Task: estimate the OFR2 result for Zn<sub>2</sub>HgTe<sub>3</sub> (I2<sub>1</sub>2<sub>1</sub>2<sub>1</sub>).
Answer: volume per atom 27 A^3/atom

Q: What does BEEF-vdW give for K<sub>2</sub>LiScI<sub>3</sub>Br<sub>3</sub> (Cm)?
A: The E<sub>f</sub> is -1.7 eV/atom.

Task: estimate the PET-OMAD-S+D3(BJ) (machine-learned potential) result for Al<sub>4</sub>Se<sub>3</sub>S<sub>3</sub> (Cm) (uniaxially strained by +0.5% along [001]) (remark: without LO-TO splitting).
Answer: top zone-centre optical mode 501 cm-1

Task: estimate the r2SCAN+rVV10 result for Rb<sub>3</sub>HCl<sub>2</sub> (P-3m1) (remark: doubtful).
Answer: harmonic average of the effective mass of holes over crystal directions 7.927 m_e

Task: estimate the non-SCC DFTB (tight binding) result for moganite (SiO<sub>2</sub>).
Answer: volume per atom 13 A^3/atom
Experiment gives it a volume of 12.67 Å³/atom (298 K, diffraction).

Task: estimate the MACE-MPA-0 (machine-learned potential) result for Hf<sub>3</sub>TiCN<sub>3</sub> (Pmmm).
Answer: E<sub>f</sub> -1.6 eV/atom

Q: What does DFT-LDA give for MgSO4 (I-4)?
A: The volume per atom is 16 A^3/atom.
When MgSO4 (Pnma) is measured, the volume is 11.30 Å³/atom (4 K, diffraction).

Task: estimate the DFT (PBEsol) result for SbInS<sub>3</sub> (R3c) (remark: without LO-TO splitting).
Answer: top zone-centre optical mode 304 cm-1

Task: estimate the DFT (PBEsol) result for BaSrCuAs<sub>2</sub> (Cmc2<sub>1</sub>) (+3% shear, axes [001] and [010]) (remark: without LO-TO splitting).
Answer: top zone-centre optical mode 207 cm-1

Q: What does MACE-MPA-0 (machine-learned potential) give for Ta<sub>2</sub>W<sub>2</sub>Ru (I4/mmm)?
A: The volume per atom is 16 A^3/atom.

Task: estimate the r2SCAN meta-GGA result for In<sub>5</sub>Al<sub>2</sub>Sb<sub>7</sub> (R3m).
Answer: calculated direct gap E<sub>g</sub>,dir 0.461 eV

Task: estimate the PBEsol on HSE06 bands + SOC result for BaS<sub>2</sub> (I4/mcm).
Answer: 300 K electron mobility averaged over x, y and z 27.20 cm²/Vs, in-plane (basal) electron mobility at room temperature 19.75 cm²/Vs, μ<sub>n</sub> (∥ c, T = 300 K) 42.09 cm²/Vs, average electron mobility μ<sub>e</sub> parallel to the strain plane at room temperature 19.75 cm²/Vs, electron mobility perpendicular to the strained plane at room temperature 42.09 cm²/Vs and orientation-averaged mobility of holes at room temperature 26.07 cm²/Vs

Task: estimate the HISS result for TiTa4 (R-3m) (-3.6% biaxial strain in the (0001) plane, other dimensions held).
Answer: lowest optical phonon frequency at Γ (imaginary shown as negative) 97.11 cm-1

Task: estimate the DFT (PBEsol) result for ScAsO4 (I41/a).
Answer: VRH shear modulus G 77.08 GPa, VRH Young's modulus 201.5 GPa, stiffness matrix element C11 334.4 GPa, stiffness matrix element C12 142.8 GPa, stiffness matrix element C13 103.0 GPa and stiffness matrix element C33 235.1 GPa

Task: estimate the HSE06 hybrid DFT result for WCu4Al (Cmmm).
Answer: density of states within about 0.2 eV of the Fermi energy 0.389 states/eV per atom

Q: What does SCAN+rVV10 give for Ca2HfZrSbP3 (Pm) (at 2 GPa)?
A: The volume per atom is 22 A^3/atom.

Task: estimate the r2SCAN meta-GGA result for Ca<sub>3</sub>Ga<sub>2</sub>As<sub>4</sub> (C2/c) (remark: doubtful).
Answer: static dielectric constant 20

Task: estimate the r2SCAN meta-GGA result for ScZnRhO<sub>4</sub> (Imma) (biaxial ε<sub>∥</sub> = +0.75%, (100) plane) (remark: without LO-TO splitting).
Answer: top zone-centre optical mode 643 cm-1

Task: estimate the DD-r2SCANH result for Be<sub>2</sub>CdZnSe<sub>4</sub> (R3m).
Answer: calculated direct gap E<sub>g</sub>,dir 2.947 eV

Q: What does Tersoff (force field) give for Ge<sub>3</sub>Si<sub>5</sub> (R3m) (uniaxially strained by +0.8% along [0001])?
A: The lowest optical phonon frequency at Γ (imaginary shown as negative) is 79.59 cm-1.

Q: What does HSE06 hybrid DFT give for AcRhH6 (R-3m)?
A: The calculated energy gap is 3.2 eV.

Task: estimate the HSE06 hybrid DFT result for Zr2NbB6 (P6/mmm).
Answer: calculated energy gap 0.0 eV

Task: estimate the r2SCAN meta-GGA result for MgCdZn3Te5 (Imm2).
Answer: crystallographic density D<sub>x</sub> 5.223 g/cm³, mean distance to the closest neighbouring atom 2.702 Å, lattice parameter along the a axis 4.424 Å, lattice constant b 4.428 Å, lattice parameter c 31.52 Å and average of the 4 shortest interatomic distances from the Te site 2.718 Å

Task: estimate the r2SCAN+D3(BJ) result for MgCdSnS3 (P3m1) (+1% biaxial strain in the (11-20) plane, other dimensions held).
Answer: energy relative to the unstrained structure 2.192 meV/atom and average of the two in-plane principal stresses (tension taken as positive) 1.672 GPa